In the lab, Ta2Se (P4/nmm) shows a = 3.375, c = 9.832 Å. Calculations on tetragonal Ta₂Se (space group P4/nmm) with GGA-PBE yield a lattice constant a of 3.390 Å, a lattice constant c of 10.61 Å, a density of 12.01 g/cm³, a mean distance to the nearest neighbour of 2.749 Å and a shortest distance between two atoms of 2.702 Å.